Computed values

1. Se5 Te3 Ti4 [Pm]: r²SCAN+D3(BJ) formation energy -0.99 eV/atom
2. Ge1 Si1 Ti2 [Pmmm]: PET-OMat-S (machine-learned potential) formation energy -0.49 eV/atom
3. C2 Ta1 W1 [P4/mmm]: PET-OMat-S (machine-learned potential) formation energy -0.17 eV/atom
4. O5 Ti1 W1 [I4mm]: PW91 (remark: doubtful: it includes the strain energy of another functional's geometry) formation energy -2.45 eV/atom
5. NaTl-type LiGa: RPBE (remark: doubtful: it includes the strain energy of another functional's geometry) formation energy -0.31 eV/atom; vs measured: formation enthalpy = -69 kJ/mol (by direct reaction calorimetry)
6. Al1 B5 N3 P3 [P3m1]: LDA (remark: doubtful: it includes the strain energy of another functional's geometry) formation energy 0.06 eV/atom
7. Cd2 Mg3 O5 [R-3m]: GGA-PBE (remark: doubtful: it includes the strain energy of another functional's geometry) formation energy -1.91 eV/atom
8. ZnCd2SSe2 [Imm2]: GGA-PBE formation energy -0.65 eV/atom